Relaxed structures from a DFT study of Er on Si's site in ZrSiO4 (I41/amd)

They can include metastable forms and reference structures, such as a clean host or a free molecule. Learned potentials proposed many of the starting structures, and made any amorphous part.

A periodic cell (ErO64Si15Zr16, net moment 1 μB), relaxed in DD-RSH-CAM with forces of up to 0.14 eV/Å left:
96
Lattice="6.6226 -6.6226 5.988 6.6226 6.6226 5.988 -6.6226 -6.6226 5.988" pbc="T T T"
O -1.235 -1.664 2.677
O 1.189 -1.518 2.682
Si -0.029 -1.65 3.744
Zr 3.544 1.653 3.71
O 3.275 -2.85 4.156
O 3.384 -0.437 4.158
O 0.008 -2.878 4.798
O -0.045 -0.467 4.856
Zr 0.011 -4.984 5.227
Si 3.309 -1.641 5.232
O 4.478 -4.964 5.619
O -4.537 -4.985 5.661
O -2.101 -4.992 5.691
O 2.098 -4.982 5.681
O 4.46 1.652 5.652
O 1.922 1.503 6.116
O 4.508 -1.654 6.308
O 2.103 -1.631 6.303
Zr 6.591 4.955 6.627
Si -3.328 -4.976 6.716
Si 3.326 -4.982 6.746
Zr -0.004 -1.687 6.713
Zr 6.6 -1.705 6.656
O 6.523 -6.329 6.842
Si 3.387 1.627 6.842
O 6.6 -3.672 6.89
O 0.051 -6.186 7.126
O 0.047 -3.784 7.123
O 6.603 0.434 7.168
O 6.607 2.839 7.167
O -3.46 -6.152 7.832
O 3.363 -6.197 7.806
O -3.401 -3.79 7.82
O 3.36 -3.776 7.816
O 3.415 0.419 7.887
O 3.373 2.853 7.866
Zr -3.336 -8.304 8.241
Zr 3.32 -8.278 8.235
Si 0.124 -4.984 8.2
Zr 3.325 -1.697 8.237
Si 6.599 1.637 8.244
Er 7.096 -5.051 8.304
O -1.229 -8.203 8.608
O 1.205 -8.241 8.607
O -1.223 -1.771 8.595
O 1.213 -1.743 8.598
O 7.826 -1.784 8.684
O 5.403 -1.697 8.656
O -1.094 -4.99 9.263
O 1.298 -4.984 9.29
O 5.405 1.647 9.338
O 7.808 1.639 9.325
O 5.428 -4.985 9.557
Si -0.011 -8.238 9.669
Si -0.006 -1.74 9.655
Si 6.6 -1.691 9.737
Zr 3.407 -4.984 9.767
Zr 3.303 1.637 9.759
Zr 9.896 1.646 9.77
O 8.208 -4.919 10.109
O 10.017 -2.885 10.139
O 3.283 -9.506 10.169
O 3.306 -7.083 10.16
O 3.314 -2.885 10.167
O 3.284 -0.466 10.167
O 9.913 -0.473 10.153
O -0.017 -0.506 10.648
O -0.028 -9.468 10.675
O -0.004 -7.047 10.772
O -0.008 -2.929 10.763
O 6.617 -0.457 10.786
O 6.565 -2.861 10.862
Zr -0.062 -11.608 11.17
Si 3.295 -8.291 11.231
Zr 0.061 -4.993 11.248
Si 3.294 -1.674 11.234
Si 9.931 -1.689 11.218
Zr 6.482 -4.978 11.392
O 2.06 -4.984 11.684
O 4.439 -4.976 11.764
O 2.092 -8.263 12.308
O 4.498 -8.312 12.307
O 2.086 -1.703 12.303
O 8.718 -1.711 12.283
O 11.124 -1.703 12.297
O 4.489 -1.638 12.322
Zr 6.613 -1.653 12.707
Si 3.223 -4.979 12.795
O 6.504 -6.217 13.22
O 6.531 -3.756 13.212
O 3.231 -3.762 13.848
O 3.24 -6.192 13.851
Zr 3.294 -8.275 14.225
Si 6.575 -4.985 14.259
O 5.358 -4.973 15.31
O 7.821 -4.988 15.277

A periodic cell (ErO64Si15Zr16, charge -1), relaxed in DD-RSH-CAM with forces of up to 0.23 eV/Å left:
96
Lattice="6.6226 -6.6226 5.988 6.6226 6.6226 5.988 -6.6226 -6.6226 5.988" pbc="T T T"
O -1.21 -1.597 2.675
O 1.212 -1.587 2.667
Si 0.004 -1.638 3.734
Zr 3.328 1.659 3.86
O 3.315 -2.853 4.168
O 3.345 -0.444 4.173
O 0.007 -2.865 4.795
O 0.009 -0.46 4.846
Zr 0.004 -4.964 5.237
Si 3.319 -1.649 5.239
O -4.503 -4.967 5.637
O 4.507 -4.958 5.63
O -2.096 -4.967 5.682
O 2.103 -4.96 5.683
O 4.559 1.661 5.705
O 2.135 1.646 5.872
O 2.116 -1.654 6.31
O 4.525 -1.623 6.303
Zr 6.628 -1.637 6.618
Zr 6.624 4.962 6.621
Si -3.32 -4.963 6.744
Si 3.329 -4.964 6.743
Zr 0.005 -1.671 6.704
O 6.608 -6.336 6.776
O 6.632 -3.587 6.772
Si 3.384 1.655 6.829
O 0.006 -6.16 7.129
O 0.003 -3.766 7.13
O 6.626 0.456 7.173
O 6.629 2.868 7.173
O -3.37 -6.169 7.813
O 3.371 -6.177 7.803
O 3.381 -3.756 7.81
O -3.359 -3.748 7.804
O 3.413 0.437 7.883
O 3.403 2.876 7.881
Zr -3.325 -8.255 8.232
Zr 3.333 -8.258 8.232
Si 0.007 -4.963 8.223
Er 6.636 -4.963 8.235
Zr 3.336 -1.668 8.232
Si 6.627 1.662 8.242
O -1.216 -8.181 8.583
O 1.221 -8.186 8.583
O -1.213 -1.739 8.585
O 1.225 -1.742 8.586
O 5.421 -1.717 8.653
O 7.841 -1.71 8.661
O -1.199 -4.964 9.293
O 1.212 -4.962 9.292
O 5.431 1.662 9.336
O 7.825 1.658 9.333
Si 0.002 -8.207 9.636
Si 0.005 -1.719 9.638
O 5.251 -4.98 9.689
O 8.006 -4.953 9.694
Si 6.628 -1.667 9.722
Zr 3.304 -4.967 9.847
Zr 3.336 1.657 9.759
Zr 9.918 1.659 9.76
O 3.311 -9.48 10.161
O 3.28 -7.069 10.158
O 3.285 -2.861 10.16
O 9.974 -2.859 10.159
O 3.314 -0.452 10.159
O 9.943 -0.449 10.161
O -0.002 -9.455 10.596
O 0.009 -0.475 10.606
O 0.006 -7.032 10.759
O 0.005 -2.895 10.759
O 6.621 -2.848 10.83
O 6.624 -0.44 10.782
Zr 0.001 -11.584 11.107
Si 3.311 -8.271 11.226
Zr 0.006 -4.963 11.228
Si 3.312 -1.657 11.227
Si 9.942 -1.657 11.227
Zr 6.634 -4.966 11.344
O 2.073 -4.963 11.694
O 4.494 -4.958 11.845
O 4.519 -8.27 12.292
O 2.11 -8.241 12.295
O 2.106 -1.683 12.293
O 4.516 -1.655 12.296
O 8.733 -1.657 12.292
O 11.145 -1.687 12.295
Zr 6.627 -1.633 12.69
Si 3.249 -4.963 12.813
O 6.622 -6.192 13.18
O 6.625 -3.736 13.179
O 3.231 -6.181 13.867
O 3.227 -3.744 13.866
Zr 3.298 -8.292 14.222
Si 6.628 -4.964 14.222
O 5.397 -4.965 15.262
O 7.857 -4.967 15.263

A periodic cell (ErO64Si15Zr16, net moment 1 μB), relaxed in DD-RSH-CAM:
96
Lattice="6.6226 -6.6226 5.988 6.6226 6.6226 5.988 -6.6226 -6.6226 5.988" pbc="T T T"
O -1.211 -1.627 2.656
O 1.213 -1.547 2.691
Si -0.016 -1.632 3.74
Zr 3.559 1.638 3.706
O 3.405 -0.445 4.139
O 1.585 1.566 4.094
O 3.299 -2.856 4.157
O -0.001 -2.87 4.786
O -0.062 -0.469 4.871
Zr 0.015 -4.964 5.216
Si 3.311 -1.639 5.219
O 4.48 -4.999 5.602
O 4.473 1.643 5.645
O -4.538 -4.953 5.656
O -2.1 -4.952 5.679
O 2.101 -4.966 5.67
O 1.936 1.802 6.078
O 2.097 -1.614 6.282
O 4.503 -1.611 6.299
Zr 6.593 -1.644 6.612
Si -3.326 -4.974 6.705
Si 3.333 -4.966 6.733
Zr -0.006 -1.672 6.711
Zr 6.609 5.013 6.658
O 6.477 -3.603 6.821
Si 3.384 1.673 6.825
O 6.624 -6.259 6.899
O 0.052 -6.163 7.11
O 0.057 -3.76 7.115
O 6.616 0.463 7.156
O 6.61 2.869 7.157
O -3.384 -6.162 7.807
O 3.366 -6.168 7.807
O -3.473 -3.802 7.828
O 3.372 -3.748 7.789
O 3.37 0.448 7.853
O 3.417 2.882 7.871
Zr -3.321 -8.297 8.225
Zr 3.332 -8.247 8.226
Si 0.133 -4.963 8.188
Zr 3.323 -1.669 8.224
Si 6.605 1.666 8.232
Er 7.115 -4.842 8.283
O -1.215 -8.18 8.583
O 1.221 -8.197 8.587
O -1.227 -1.742 8.604
O 1.208 -1.701 8.602
O 7.807 -1.838 8.651
O 5.389 -1.65 8.656
O -1.086 -4.953 9.249
O 1.306 -4.96 9.278
O 5.409 1.652 9.325
O 7.814 1.66 9.314
O 5.446 -4.959 9.532
Si 0.002 -8.205 9.643
Si -0.008 -1.703 9.666
Si 6.596 -1.679 9.72
Zr 3.306 1.664 9.745
Zr 3.42 -4.962 9.75
Zr 9.903 1.65 9.756
O 3.312 -2.863 10.146
O 10.009 -2.894 10.14
O 9.895 -0.481 10.127
O 3.289 -9.479 10.153
O 3.324 -7.061 10.158
O 3.283 -0.438 10.16
O 0.001 -9.439 10.636
O -0.025 -0.473 10.676
O -0.005 -7.016 10.752
O 0.002 -2.893 10.766
O 6.586 -2.863 10.83
O 6.643 -0.449 10.77
Zr -0.061 -11.581 11.163
Si 3.299 -8.272 11.224
Zr 0.071 -4.946 11.235
Si 3.3 -1.656 11.219
Si 9.938 -1.685 11.209
Zr 6.493 -4.975 11.375
O 2.068 -4.962 11.67
O 4.449 -4.973 11.748
O 4.49 -8.317 12.316
O 2.089 -8.246 12.291
O 2.099 -1.683 12.299
O 8.733 -1.693 12.282
O 11.138 -1.663 12.283
O 4.506 -1.637 12.292
Zr 6.625 -1.64 12.691
Si 3.232 -4.97 12.779
O 6.538 -6.191 13.202
O 6.514 -3.732 13.207
O 3.236 -6.187 13.833
O 3.249 -3.76 13.837
Zr 3.292 -8.27 14.217
Si 6.583 -4.961 14.249
O 5.366 -4.973 15.3
O 7.828 -4.96 15.269

A periodic cell (ErO64Si15Zr16, charge +2, atomic moments summing to 0.8 μB), relaxed in r2SCAN with forces of up to 0.53 eV/Å left:
96
Lattice="6.6226 -6.6226 5.988 6.6226 6.6226 5.988 -6.6226 -6.6226 5.988" pbc="T T T"
O -1.219 -1.672 2.65
O 1.189 -1.587 2.652
O 1.424 1.297 3.655
Si -0.017 -1.656 3.752
Zr 3.434 1.534 3.907
O 3.286 -2.936 4.154
O 3.35 -0.523 4.167
O 0 -2.904 4.786
O -0.095 -0.49 4.876
Zr 0.009 -4.96 5.236
Si 3.248 -1.723 5.233
O 4.481 -5.115 5.578
O -2.202 -4.961 5.627
O 2.067 -4.97 5.658
O 4.636 1.621 5.722
O 2.194 1.66 5.819
O -4.818 -5.013 6.121
O 2.041 -1.705 6.317
O 4.453 -1.602 6.293
Zr 6.497 -1.551 6.553
Si 3.309 -5.002 6.707
Si -3.311 -5.058 6.782
O 6.184 -3.584 6.788
Zr -0.025 -1.654 6.766
Si 3.434 1.645 6.812
Zr 6.611 4.858 6.768
O -0.03 -6.163 7.122
O -0.033 -3.731 7.149
O 6.681 0.454 7.133
O 6.661 2.869 7.16
O -3.175 -6.247 7.848
O 3.273 -6.202 7.803
O 3.363 -3.777 7.78
O -3.382 -3.806 7.866
O 3.391 0.424 7.867
O 3.443 2.874 7.856
O 5.963 -5.731 8.032
Zr -3.301 -8.315 8.213
Zr 3.3 -8.281 8.222
Si 0.005 -4.954 8.208
Er 7.634 -4.034 8.15
Zr 3.282 -1.675 8.237
Si 6.657 1.639 8.229
O -1.218 -8.228 8.565
O 1.228 -8.163 8.568
O 7.791 -1.811 8.592
O 5.364 -1.582 8.622
O -1.215 -1.578 8.717
O 1.208 -1.585 8.707
O 5.482 -5.199 9.145
O -1.172 -4.927 9.318
O 1.239 -4.946 9.269
O 5.44 1.631 9.304
O 7.866 1.632 9.295
Si 0.004 -8.165 9.611
Zr 3.272 -4.997 9.688
Si 6.564 -1.652 9.693
Zr 3.361 1.637 9.697
Zr 9.927 1.617 9.688
Si 0.007 -1.553 9.803
O 3.299 -2.887 10.118
O 9.935 -2.918 10.145
O 9.874 -0.479 10.111
O 3.25 -9.54 10.165
O 3.305 -7.093 10.162
O 3.246 -0.418 10.198
O 0.026 -9.404 10.617
O 6.624 -2.992 10.615
O -0.021 -6.98 10.723
O 0.012 -2.83 10.821
O 6.646 -0.466 10.778
O -0.01 -0.376 10.963
Zr -0.116 -11.408 11.124
Si 3.275 -8.321 11.234
Zr 0.079 -4.914 11.199
Si 3.29 -1.679 11.216
Si 9.928 -1.69 11.208
Zr 6.783 -5.051 11.26
O 4.595 -4.976 11.541
O 2.143 -4.968 11.616
O 4.542 -1.709 12.241
O 2.048 -8.35 12.304
O 4.496 -8.343 12.325
O 2.084 -1.676 12.318
O 8.71 -1.706 12.273
O 11.153 -1.65 12.286
Si 3.4 -4.973 12.657
Zr 6.62 -1.652 12.67
O 6.692 -3.723 13.126
O 6.677 -6.181 13.168
O 3.356 -6.201 13.735
O 3.361 -3.772 13.751
Zr 3.372 -8.24 14.222
Si 6.683 -4.934 14.205
O 5.42 -4.936 15.234
O 7.878 -4.935 15.322
